Within r2SCAN, trigonal ordered Mg0.5Zn0.5RuGa (P-3m1, #164) is found to have an e-ph resistivity at 300 K (I ∥ ab) of 19.03 micro-ohm cm, a phonon-induced electrical resistivity in the c direction at 300 K of 75.19 micro-ohm cm, an electron-phonon coupling constant λ of 0.436 and an electronic MFP λe (T = 300 K) of 5.869 nm.
Al2BAs3 (P3m1) (+0.5% uniaxial strain along [0001]) was studied in r2SCAN (remark: without LO-TO splitting), where its ω_max(Γ) equals 631 cm⁻¹.
tetragonal IrMn7 (I4/mmm, #139) was studied in PBEsol+DMFT, where its largest screened d-shell local moment in the paramagnetic phase equals 3.511 μB and its largest instantaneous d-shell moment m_inst equals 3.685 μB.
Within GFN1-xTB (tight binding), α-Ti (P63/mmc) (+2% uniaxial strain along [0001], other dimensions held) is found to have an E_strain of 6.187 meV per atom and a uniaxial tensile stress (negative in compression) of 4.315 GPa.
orthorhombic ordered GaP0.8As0.2 (Imm2, #44) was studied in GFN1-xTB (tight binding) (remark: without LO-TO splitting), where its ω_max(Γ) equals 338 cm⁻¹.
As measured, AuCsC2 (P4/mmm) has a highest zone-centre phonon of 1993 cm⁻¹ (powder, Raman). tetragonal AuCsC2 (P42/mmc, #131) was studied in PBEsol (remark: without LO-TO splitting), where its ω_max(Γ) equals 1993 cm⁻¹.
monoclinic ordered HfPtZn0.5Hg0.5 (C2/m, #12) (+1.6% biaxial strain in the (001) plane) was studied in r2SCAN+SOC, where its volume per atom equals 18 Å³/atom.
Within PBEsol, FeSi-type RuSi (-1% biaxial strain in the (111) plane) is found to have a volume per atom of 13 Å³/atom.